DFT results

monoclinic Si5C3 [Cm, no. 8] (-2.4% biaxial strain in the (001) plane) was studied in Tersoff (force field), where its mean atomic volume equals 12.0 A^3/atom.
Within MACE-MPA-0 (machine-learned potential), trigonal Al2GaAs3 [P3m1, no. 156] is found to have a mean atomic volume of 23.5 A^3/atom.
Within r2SCAN meta-GGA, FeB-type TiSi [Pnma] (+2% uniaxial strain along [001]) is found to have a mean atomic volume of 14.9 A^3/atom.
monoclinic ordered Mg0.25Zn0.75O [Cm, no. 8] was studied in DFT (PBE), where its mean atomic volume equals 12.4 A^3/atom.
orthorhombic IrWO4 [Pmmm, no. 47] (-0.5% uniaxial strain along [100]) was studied in DFT (PBE), where its mean atomic volume equals 11.3 A^3/atom.
rock-salt InN was studied in WC, where its mean atomic volume equals 12.7 A^3/atom. Measurements on InN (P63mc) find a volume of 15.39 Å³/atom (diffraction).
Within rigid-ion Morse (force field), high-temperature clinoenstatite (MgSiO3) (+3% biaxial strain in the (001) plane) is found to have a mean atomic volume of 11.6 A^3/atom. Experiment gives unstrained MgSiO3 (Pbca) a volume of 10.42 Å³/atom (diffraction).
CdZn3Se4 [P3m1] was studied in DFT (PBEsol), where its mean atomic volume equals 23.7 A^3/atom.
Within PET-OMat-S (machine-learned potential), ε-CoSi is found to have a mean atomic volume of 10.9 A^3/atom.
Within MACE-MPA-0 (machine-learned potential), orthorhombic CrTi2Hf2N5 [Imm2, no. 44] is found to have a mean atomic volume of 10.3 A^3/atom.
fcc Pt was studied in EAM (force field), where its mean atomic volume equals 15.1 A^3/atom. Experiment gives it a volume of 15.08 Å³/atom (diffraction).
Within AM05, tetragonal SnZrBa2O6 [P4/mmm, no. 123] is found to have a mean atomic volume of 14.4 A^3/atom.
Within r2SCAN meta-GGA, cubic ZnBa2TeO6 [Fm-3m, no. 225] is found to have a mean atomic volume of 13.5 A^3/atom.
cubic NiO (at 15 GPa) was studied in DFT (PBE) (remark: doubtful), where its mean atomic volume equals 8.5 A^3/atom. As measured, NiO (Fm-3m) at ambient pressure has a volume of 9.08 Å³/atom (diffraction).
trigonal Ge5C3 [P3m1, no. 156] (at 8 GPa) was studied in GFN1-xTB (tight binding), where its mean atomic volume equals 15.3 A^3/atom.
tetragonal CuAgTi2 [P4mm, no. 99] (+1.5% biaxial strain in the (001) plane) was studied in DFT (PBE), where its mean atomic volume equals 16.0 A^3/atom.
Within rev-vdW-DF2, trigonal GeBi3SbTe7 [P3m1, no. 156] (at 1 GPa) is found to have a mean atomic volume of 32.0 A^3/atom.
orthorhombic CuAgO4 [Amm2, no. 38] was studied in DFT (PBE), where its mean atomic volume equals 10.9 A^3/atom.
cubic Ni3CoSi8 [Pm-3m, no. 221] (-0.8% biaxial strain in the (110) plane) was studied in SevenNet-0 (machine-learned potential), where its mean atomic volume equals 13.2 A^3/atom.
Within PET-OMat-S (machine-learned potential), CeLaFe2Pb2 [P4mm] is found to have a mean atomic volume of 25.4 A^3/atom.
Within r2SCAN+rVV10, trigonal Ge2Ga2Te5 [P-3m1, no. 164] (+1.2% biaxial strain in the (0001) plane) is found to have a mean atomic volume of 27.2 A^3/atom.
Within rev-vdW-DF2, orthorhombic InBN2 [Pmmn, no. 59] is found to have a mean atomic volume of 11.3 A^3/atom.
monoclinic TaZrHf2Se8 [P2/m, no. 10] (+1% uniaxial strain along [010]) was studied in PBE+D3(BJ), where its mean atomic volume equals 23.4 A^3/atom.
rock-salt ZrN was studied in DFT (PBEsol), where its mean atomic volume equals 11.7 A^3/atom. Experiment gives it a volume of 11.99 Å³/atom (diffraction).